Computed values

1. NiFe (P-6m2), -1.6% uniaxial strain along [1-100]: GGA-PBEsol (remark: doubtful) density of states within about 0.2 eV of the Fermi level 0.881 states/eV per atom
2. Ba2TiZrO6 (P4/mmm): SCAN hole mass (harmonic mean over directions) 1.351 m_e
3. hexagonal ordered AlSe0.5S0.5 (No. 187), ε_biax = +4.5% in the (0001) plane: PET-MAD-S 1.6+D3(BJ) (machine-learned potential) volume 24.7 Å³ per atom
4. hexagonal ZrN (zirconium nitride) (No. 194), -1.5% [11-20] uniaxial strain: DFT-LDA density of states within about 0.2 eV of the Fermi level 0.264 states/eV per atom, energy relative to the unstrained cell 3.885 meV/atom, uniaxial stress, positive in tension -7.032 GPa
5. tetragonal YNbO4 (yttrium niobate) (No. 115), P = 6 GPa: GGA-PBEsol computed band gap 1.63 eV [measured: YNbO4 (C2/c) at ambient pressure: band gap 4.1 eV]
6. cubic PdFe (No. 221): GGA-PBEsol (remark: not the ground state) net magnetic moment 1.68 μB per atom [measured: Fe0.5Pd0.5 (alloy, Fm-3m): saturation moment per atom 1.586 μB]
7. cubic RbBiO3 (No. 221): PET-OMat-S (machine-learned potential) shear modulus (Hill average) 64.24 GPa, Young's modulus (Hill average) 152.9 GPa, elastic constant C11 206.3 GPa, elastic constant C12 20.11 GPa, elastic constant C44 49.93 GPa, Poisson's ratio (Hill average) 0.190
8. monoclinic MgTiO3 (magnesium titanate) (No. 8): HSE computed band gap 4.09 eV [measured: MgTiO3 (geikielite, R-3): band gap 3.7 eV]
9. monoclinic Y2ZrO5 (No. 15): WC computed band gap 4.26 eV
10. tetragonal CsRbPdHgI6 (No. 129): r²SCAN+D3(BJ)-ATM (remark: doubtful: it includes the strain energy of another functional's geometry) energy relative to the I-4m2 order -0.661 meV/atom
11. PbO (lead(II) oxide), free-standing 2D crystal, +3% in-plane uniaxial strain perpendicular to the shortest lattice vector: DFT-LDA ionization potential 5.09 eV
12. hexagonal LaCu2 (No. 191): r²SCAN+D4 density of states within about 0.2 eV of the Fermi level 0.583 states/eV per atom, mean Fermi velocity 5.706 10⁵ m/s
13. trigonal TaSiC2 (No. 156): r²SCAN volume 12.2 Å³ per atom
14. monoclinic TaPtS2Se2 (No. 12): PBE+D3(BJ) formation energy -0.57 eV per atom
15. monoclinic Ni3Ag3Sn2 (No. 6): GGA-PBEsol volume 15.3 Å³ per atom
16. tetragonal NiCuAl2 (No. 123), +2% [001] uniaxial strain: GGA-PBEsol lowest optical phonon at the zone centre (negative if imaginary) 148.8 cm⁻¹
17. cubic Cs4SnS4 (No. 215), ε_biax = +3.6% in the (001) plane: GGA-PBE computed band gap 2.28 eV
18. orthorhombic HfZr2TaSi4 (No. 47), P = 3 GPa: PET-MAD-S 1.6 (machine-learned potential) volume 17.0 Å³ per atom
19. ScInN2 (R-3m), +2% biaxial strain in the (10-10) plane: GW (G₀W₀@PBE) computed band gap 2.27 eV
20. tetragonal Rb2InAlSe4 (No. 121): DFT-LDA mean electron effective mass 0.23 electron masses
21. fluorite-type Al2Cu, -3% biaxial strain parallel to (001), zero out-of-plane strain: r²SCAN lowest optical phonon at the zone centre (negative if imaginary) 295.4 cm⁻¹
22. In2SeS, sheet: DFT-LDA (remark: doubtful) electron affinity 4.69 eV
23. orthorhombic MnCoNi2 (No. 47), -2.4% biaxial strain parallel to (001), zero out-of-plane strain: r²SCAN (remark: not the ground state) net magnetic moment 1.66 μB per atom
24. Ti2NbMoS8 (C2/m), +1% biaxial strain in the (100) plane, other dimensions held: GGA-PBEsol density of states within about 0.4 eV of the Fermi level 0.483 states/eV per atom, energy relative to the unstrained cell 1.147 meV/atom, mean in-plane stress, positive in tension 1.334 GPa
25. NiO2 (nickel dioxide), free-standing 2D crystal, +3% equibiaxial in-plane strain: PET-MAD-S 1.6 (machine-learned potential) lowest optical phonon at the zone centre (negative if imaginary) 509.2 cm⁻¹
26. BaSrTi2O6 (R3m): r²SCAN0 computed band gap 4.63 eV [measured: Ba0.5Sr0.5TiO3 (alloy, Pm-3m): optical gap 3.2 eV (film, spin-coated at 8000 rpm on Si, annealed at 850 C, Tauc plot from reflectance)]
27. cubic Mg3SnO4 (No. 221): GGA-PBEsol density of states within about 0.2 eV of the Fermi level 0.073 states/eV per atom
28. InGaNAs (R3m), -2% biaxial strain in the (11-20) plane: GGA-PBEsol lattice constant a 3.580 Å, lattice constant c 19.45 Å, density 6.159 g/cm³, mean distance to the nearest neighbour 2.198 Å, shortest distance from N to its first shell of neighbours 2.089 Å, longest distance from N to its first shell of neighbours 2.165 Å
29. trigonal LuTiSeO6 (No. 149): GGA-PBE density 6.174 g/cm³, mean distance to the nearest neighbour 1.973 Å, lattice constant a 5.095 Å, lattice constant c 4.759 Å, mean distance from the Se site to its 6 nearest neighbours 1.933 Å
30. Na2CoGaO4 (P-3m1), at 20 GPa: GGA-PBE change in volume -11.38 %
31. tetragonal Ba2ScTaO6 (No. 123): SevenNet-l3i5 (machine-learned potential) lowest optical phonon at the zone centre (negative if imaginary) -122.3 cm⁻¹
32. Ge3Si (R3m), -0.75% biaxial strain in the (0001) plane: DFT-LDA energy relative to the unstrained cell 1.482 meV/atom, mean in-plane stress, positive in tension -1.514 GPa